{"formula": "rhombohedral ordered RuGe0.25Si0.75", "sg": "R3", "case": "+1.5% isotropic strain within the (11-20) plane", "xc": "DFT (PBE)", "volume [A^3/atom]": 13.9}
{"formula": "tetragonal BaMnPb2 intermetallic", "sg": "I4/mmm", "xc": "PET-OMat-S (machine-learned potential)", "polycrystalline shear modulus in the Voigt-Reuss-Hill approximation [GPa]": 8.64, "Hill-averaged Young's modulus [GPa]": 23.24, "Poisson's ratio (Voigt–Reuss–Hill average)": 0.345, "longitudinal wave velocity of the polycrystalline aggregate [km/s]": 2.212, "isotropic aggregate V_S [km/s]": 1.077, "Θ_D (elastic) [K]": 111.4}
{"formula": "cubic GeTe", "sg": "Fm-3m", "xc": "DFT (PBEsol)", "Poisson's ratio (Voigt–Reuss–Hill average)": 0.177, "longitudinal wave velocity of the polycrystalline aggregate [km/s]": 4.311, "isotropic aggregate V_S [km/s]": 2.701, "Θ_D (elastic) [K]": 300.4, "experiment": "GeTe (R3m): Poisson's ratio 0.27 (resonant ultrasound spectroscopy at room temperature), longitudinal speed of sound 3.3 km/s (polycrystal, resonant ultrasound spectroscopy), transverse speed of sound 1.8 km/s (polycrystal, resonant ultrasound spectroscopy); GeTe (trigonal, distorted NaCl, R3m): Debye temperature 205 K (calorimetric, 3-D Debye fit to heat capacity, 50 K to room temperature)"}
{"formula": "C15 HfZn2", "xc": "r2SCAN meta-GGA", "bulk modulus B [GPa]": 123}
{"formula": "trigonal PbSiCSn", "sg": "P3m1", "xc": "DFT (PBE)", "mass density [g/cc]": 6.598, "avg. NN distance r_NN [angstrom]": 2.300, "a [angstrom]": 3.963, "lattice constant c [angstrom]": 13.54, "mean distance between the Pb site and its first-shell neighbors [angstrom]": 2.623}
{"formula": "hexagonal BaLu2Ti intermetallic", "sg": "P-6m2", "case": "with the lattice vectors of BaLu2Zr", "xc": "rSCAN", "calculated bandgap [eV]": 0.00}
{"formula": "monoclinic ordered Ge0.2Si0.8", "sg": "Cm", "case": "-1% isotropic strain within the (100) plane", "xc": "DFT (PBE)", "largest Ge–ligand distance in the first coordination shell [angstrom]": 2.427, "relative change in the (100) interplanar spacing [%]": 0.512}
{"formula": "wurtzite SiGe", "sg": "P63mc", "xc": "GW (G₀W₀@PBE)", "calculated min. direct gap [eV]": 0.907}
{"formula": "monoclinic LiV2O4 (lithium vanadium oxide)", "sg": "P2_1/m", "case": "-4.5% strain along the [001] axis, no transverse cell relaxation", "xc": "DFT (PBE)", "calculated bandgap [eV]": 0.00}
{"formula": "ordered W0.5Mo0.5S2", "case": "two-dimensional structure, +2% equibiaxial in-plane strain", "xc": "DFT (PBEsol)", "electron affinity χ [eV]": 4.36}
{"formula": "hexagonal ordered CuIn0.5Ga0.5O2", "sg": "P-6m2", "xc": "DFT (PBE)", "formation energy per atom [eV/atom]": -1.16}
{"formula": "In5PAs2Sb2", "sg": "Imm2", "xc": "SevenNet-l3i5 (machine-learned potential)", "volume [A^3/atom]": 31.5}